First-principles data

We ran DFT (PBEsol) on rhombohedral carborundum (R-3m) and found that its cell volume per atom is 11.1 Å³ per atom. In experiments on SiC (24-layer polytype, R3m), the volume is 10.37 Å³/atom (diffraction).
When rhombohedral In1 O3 Sc1 (R-3) is calculated with DFT (PBEsol), the wavenumber of the lowest-lying optical phonon at the Brillouin zone centre (negative if imaginary) is 139.2 1/cm, the average high-frequency dielectric constant is 4.739, the orientationally averaged refractive index in the long-wavelength limit is 2.177 and the linear birefringence (e-ray index minus o-ray index) is -0.066.